Simulation summary

linear response in PBEsol run on BaGa2Ge2 [I4/mmm] finished: λ_e-ph = 0.49
linear response in PBEsol run on PTc [Pnma] finished: λ_e-ph = 0.54
linear response in r²SCAN run on fluorite-type Ga2Pt [Fm-3m] finished: λ_e-ph = 0.69
linear response in PBEsol run on HfOs [Pm-3m] finished: λ_e-ph = 0.08
linear response in r²SCAN run on CoNb4Si [P4/mcc] finished: λ_e-ph = 0.73
linear response in PBEsol run on AsPdSb [P213] finished: λ_e-ph = 0.26
linear response in PBEsol run on CaCd2 [P63/mmc] finished: λ_e-ph = 0.28
linear response in r²SCAN run on MoSi2-type Zr2Pd [I4/mmm] finished: λ_e-ph = 0.42
linear response in r²SCAN run on ordered Nb3Sn0.25Ge0.75 [Fm-3] finished: λ_e-ph = 1.70
linear response in PBEsol run on cubic perovskite BaNbO3 finished: λ_e-ph = 0.18
linear response in PBEsol run on ScRhH [P4/mmm] finished: λ_e-ph = 0.24
linear response in PBEsol run on A15 BiNb3 finished: λ_e-ph = 0.40
linear response in PBEsol run on C15 Bi2K finished: λ_e-ph = 0.85; vs lab value: electron–phonon coupling constant = 0.774 (by McMillan's formula, inverted McMillan formula from Tc and the Debye temperature)
linear response in r²SCAN run on S2ScY [R-3m] finished: λ_e-ph = 0.78
linear response in PBEsol run on Sn4P3S [Pm-3m] finished: λ_e-ph = 0.65
linear response in PBEsol run on AsTe [Fm-3m] finished: λ_e-ph = 0.93
linear response in PBEsol run on Al4La [I4/mmm] finished: λ_e-ph = 0.46
linear response in PBEsol run on BaHgSr [I4mm] finished: λ_e-ph = 0.36
linear response in PBEsol run on ZnInGa3 [I4mm] finished: λ_e-ph = 0.94
linear response in r²SCAN run on C15 Rh2Y finished: λ_e-ph = 0.29
linear response in PBEsol run on Li3MgSi2 [R3m] finished: λ_e-ph = 0.27
linear response in PBEsol run on Ba4Ga2Pt [P-3m1] finished: λ_e-ph = 0.18
linear response in PBEsol run on SrCd [Pm-3m] finished: λ_e-ph = 0.35
linear response in PBEsol run on Pd5Th [P-62m] finished: λ_e-ph = 0.24
linear response in PBEsol run on Nb2CH [P3m1] finished: λ_e-ph = 0.28
linear response in PBEsol run on Hg3Rh4Sn [Im-3m] finished: λ_e-ph = 0.10
linear response in r²SCAN run on BeGa2Mo [I4/mmm] finished: λ_e-ph = 0.05
linear response in PBEsol run on AlLu3 [Pm-3m] finished: λ_e-ph = 0.41
linear response in PBEsol run on Al2CuSiSr [I4mm] finished: λ_e-ph = 0.21
linear response in r²SCAN run on LiN2 [P63/mmc] finished: λ_e-ph = 0.34
linear response in PBEsol run on AuLi3 [Fm-3m] finished: λ_e-ph = 0.68
linear response in PBEsol run on CaN2Ta [R-3m] finished: λ_e-ph = 0.88